Simulation summary

compound & symmetry & case & functional & remark & result & measured \\
\hline
ordered Ta$_{0.5}$Nb$_{0.5}$N & P$\bar{3}$m1, trigonal & B$_\text{i}^{×}$ defect, 32 atoms per supercell & PBEsol & - & density of states within about 0.4 eV of the Fermi energy 0.212 states/eV per atom & - \\
B33 ZrNi & - & - & LDA & - & density of states within about 0.2 eV of the Fermi energy 0.711 states/eV per atom; Fermi-surface average of v$_F$ 3.058 10⁵ m/s & - \\
K2GeF6 & P-3m1 & (10-10) surface, 14.6 Å film & PBEsol & - & surface formation energy 0.2 J/m^2 & - \\
KO$_3$Br & - & film, in (11$\bar{2}$0) orientation,, thickness of about 12 Å, with substitution of the outermost O by S & PBEsol & - & ionisation energy 6.4 eV & - \\
YAl$_3$O$_6$ & R3, rhombohedral & V$_\text{Al}^{×}$ defect (site 2 of 3), 40 atoms per supercell & revPBE & - & M$_{tot}$ per cell 3 Bohr magnetons; highest spin moment of any atom 0.387 Bohr magnetons & - \\
hexagonal Gd$_2$O$_3$(0001) slab & - & d$_{slab}$ = 17.3 Å & LDA & - & highest spin moment of any atom 6.778 Bohr magnetons & - \\
ordered Zr$_{0.5}$Ti$_{0.5}$N & R$\bar{3}$m, rhombohedral & V$_\text{Zr}^{×}$ defect, 28-atom simulation cell, with respect to the elemental phases & PET-OMat-S (machine-learned potential) & - & energy of formation 2.6 eV & - \\
AuCuSn$_2$ & P3m1, trigonal & - & r2SCAN+D3(BJ) & - & density of states within about 0.4 eV of the Fermi energy 0.328 states/eV per atom & - \\
SnO & Pmn21 & - & PET-OMat-S+D3(BJ) (machine-learned potential) & - & mean atomic volume 18 Å³/atom & SnO (P4/nmm): volume 17.46 Å³/atom (diffraction) \\
Ta$_2$NbC$_3$ & I4/mmm, tetragonal & - & PET-OMAD-S (machine-learned potential) & - & mean atomic volume 11 Å³/atom & - \\
HfTiN2 & P4/mmm & (110) surface, 4.4 Å film & r2SCAN & - & density of states within about 0.2 eV of the Fermi energy 0.516 states/eV per atom & - \\
Zr$_6$Co$_7$Al$_{16}$ & Fm$\bar{3}$m, cubic & Zr$_\text{Co}^{×}$ defect (site 1 of 2), 29 atoms per supercell & PBEsol & - & density of states within about 0.4 eV of the Fermi energy 0.803 states/eV per atom; electron spin polarization in an energy window around E$_F$ -3.27 %; highest spin moment of any atom 0.067 Bohr magnetons & - \\
ZrTa$_3$C$_4$(010) slab & P2$_1$/m, monoclinic & d$_{slab}$ = 8.0 Å & PBE & - & surface formation energy 3.3 J/m^2 & - \\
RuAuGe$_2$(100) slab & Pmn2$_1$, orthorhombic & d$_{slab}$ = 5.5 Å & PW91 & doubtful: it includes the strain energy of another functional's geometry & surface formation energy 1.1 J/m^2 & - \\
ZrN(10$\bar{1}$0) slab & P6$_3$/mmc, hexagonal & d$_{slab}$ = 5.5 Å & PBE & - & work function 3.8 eV & ZrN (Fm-3m): work function 3.9 eV \\
scheelite-type LuVO$_4$ & I4$_1$/a, tetragonal & - & PET-OMat-S (machine-learned potential) & - & mean atomic volume 12 Å³/atom & LuVO4 (I41/amd): volume 12.80 Å³/atom (298 K, diffraction) \\
ordered Sb$_{2}$S$_{0.5}$Se$_{0.5}$Te$_{2}$ & Cm, no. 8 & two-dimensional crystal, 2 layers & PBE0@PBE & doubtful & electron affinity χ 4.7 eV & - \\
YTh$_3$N$_4$ & Pm$\bar{3}$m, cubic & - & r2SCAN & - & calculated density 10.44 g cm⁻³; mean distance to the closest neighbouring atom 2.557 angstrom; unit-cell edge length a 5.114 angstrom; average distance d$_{avg}$ from Th to the 6 nearest atoms 2.557 angstrom; average distance d$_{avg}$ from Y to the 6 nearest atoms 2.557 angstrom & - \\
LiCdSn(11$\bar{2}$0) slab & P6$_3$/mmc, hexagonal & d$_{slab}$ = 7.2 Å & PBEsol & - & density of states within about 0.2 eV of the Fermi energy 0.423 states/eV per atom & - \\
NbWMo$_2$S$_8$ & P3m1, trigonal & Sb$_\text{Mo}$ defect (site 2 of 2), sublattice concentration 1/6 & PBE+D3(BJ) & - & unit-cell edge length a 3.232 angstrom; lattice constant c 23.94 angstrom; average distance from the impurity site to the 6 nearest atoms 2.586 angstrom; volume change per atom 2.547 % & - \\
Li$_2$MnO$_2$F(010) slab & Cc, monoclinic & d$_{slab}$ = 8.7 Å & PBEsol & - & ionisation energy 4.0 eV & - \\
ordered W$_{0.5}$Mo$_{0.5}$S$_2$ & Pm, monoclinic & W$_\text{Mo}^{×}$ defect, 36 atoms per supercell & optB88-vdW & - & calculated largest spacing between adjacent energy levels near the Fermi level 0.916 eV; calculated E$_{LUMO}$ − E$_{HOMO}$ 0.916 eV & undoped W0.5Mo0.5S2 (alloy, P63/mmc): band gap 1.4 eV (photoluminescence at ambient conditions) \\
In$_2$Al$_2$As$_3$Sb & Amm2, orthorhombic & - & HSE06@PBE & - & calculated band gap 0.9 eV & - \\
Ga$_5$AlN$_6$ & Cm, monoclinic & V$_\text{Ga}^{×}$ defect (site 4 of 5), 24 atoms per supercell & PBE & doubtful & M$_{tot}$ per cell 2.999 Bohr magnetons & - \\
Zr$_2$SnPtS$_8$ & C2/m, monoclinic & - & PBE0@PBE & - & calculated lowest direct band-gap energy E$_{dir}$ 2.422 eV & - \\
LuTiN2 & P4/mmm & (110) surface, 8.9 Å film & PBE & doubtful: it includes the strain energy of another functional's geometry & surface formation energy 0.9 J/m^2 & - \\
Se & P3121 & Sb substituting for Se, 1 in 27 & PBE+D3(BJ) & - & substitution energy E$_{sub}$ 0.0 eV & - \\
2H-Ag(0001) slab & - & d$_{slab}$ = 7.1 Å & PBEsol & doubtful & work function 4.6 eV & Ag (fcc polycrystalline, Fm-3m): work function 4.4 eV (UPS) \\
GaInAsSb(11$\bar{2}$0) slab & P3m1, trigonal & d$_{slab}$ = 8.6 Å & PBE & doubtful: it includes the strain energy of another functional's geometry & surface formation energy 0.4 J/m^2 & - \\
SbTaSe$_4$ & Cm, monoclinic & nanosheet, 1 layer thick & LDA & doubtful: it includes the strain energy of another functional's geometry & E$_{form}$ -0.3 eV atom⁻¹ & - \\
PdNiSi(10$\bar{1}$0) slab & P$\bar{6}$2m, hexagonal & d$_{slab}$ = 16.0 Å & PBE & - & mean distance to the closest neighbouring atom 2.360 angstrom; slab thickness d between the centres of the outermost atoms 14.61 angstrom; shortest interatomic contact 2.281 angstrom & - \\
In2PSb & R-3m & (11-20) surface, 7.9 Å film & PBEsol & - & surface formation energy 0.6 J/m^2 & - \\